Volume: theory against experiment

C9H6O7Sr (P-1). In the lab it is 10.61 Å³/atom (200 K, diffraction). Calculations give 10.18 Å³/atom with r²SCAN+rVV10.

ThB2O5 (C2/c). In the lab it is 12.59 Å³/atom (diffraction). Calculations give 12.71 Å³/atom with r²SCAN and 12.58 Å³/atom with r²SCAN0.

C14H14Cl2N2OZn (P-1). In the lab it is 11.29 Å³/atom (293 K, diffraction). Calculations give 10.56 Å³/atom with r²SCAN+D3(BJ), 10.45 Å³/atom with r²SCAN+rVV10, 10.84 Å³/atom with HSE06+D3, 10.67 Å³/atom with r²SCAN+D3(BJ)-ATM and 10.57 Å³/atom with rVV10.

As2SO6 (P21212). In the lab it is 14.31 Å³/atom (diffraction) and 14.12 Å³/atom (diffraction). Calculations give 13.95 Å³/atom with r²SCAN+rVV10, 14.03 Å³/atom with HSE06+D3 and 14.11 Å³/atom with r²SCAN+D4.

KNiPO4 (Pna21). In the lab it is 14.12 Å³/atom (diffraction). Calculations give 14.03 Å³/atom with r²SCAN+U and 14.56 Å³/atom with PBE+U.

Na2CuScF7 (Pnma). Measurements give 13.31 Å³/atom (diffraction). Calculations give 12.53 Å³/atom with r²SCAN and 12.5 Å³/atom with r²SCAN+U.

LuTaO4 (P2/c). In the lab it is 11.92 Å³/atom (diffraction). Calculations give 11.89 Å³/atom with r²SCAN, 11.81 Å³/atom with PET-MAD-S 1.6 (machine-learned potential), 12.37 Å³/atom with HSE, 11.74 Å³/atom with GGA-PBEsol and 12.58 Å³/atom with GGA-PBE.

C4H3N3O (Pna21). Experiment gives 10.19 Å³/atom (120 K, diffraction). Calculations give 9.82 Å³/atom with r²SCAN+rVV10.

C10H8Br2CuN2 (C2/c). Experiment gives 11.72 Å³/atom (120 K, diffraction). Calculations give 11.33 Å³/atom with r²SCAN+rVV10.

AlBr3 (P21/c). Experiment gives 33.86 Å³/atom (diffraction) and 34.16 Å³/atom (293 K, diffraction). Calculations give 29.2 Å³/atom with LDA, 47.17 Å³/atom with PET-OMat (a learned potential that was trained on PBE), at its own relaxed structure and not DFT's, 38.45 Å³/atom with BEEF-vdW, 35.46 Å³/atom with r²SCAN and 34.55 Å³/atom with PET-OMATPES (a learned potential that was trained on r²SCAN), at its own relaxed structure and not DFT's.

C8H8Br2O2 (P21/c). Measurements give 12.14 Å³/atom (298 K, diffraction). Calculations give 11.38 Å³/atom with r²SCAN+rVV10.

EuI2 (P21/c). Measurements give 41.04 Å³/atom (diffraction). Calculations give 38.59 Å³/atom with GGA-PBEsol, 42.42 Å³/atom with CHGNet 0.3.0 (machine-learned potential), 39.82 Å³/atom with r²SCAN+rVV10 and 42.86 Å³/atom with GGA-PBE.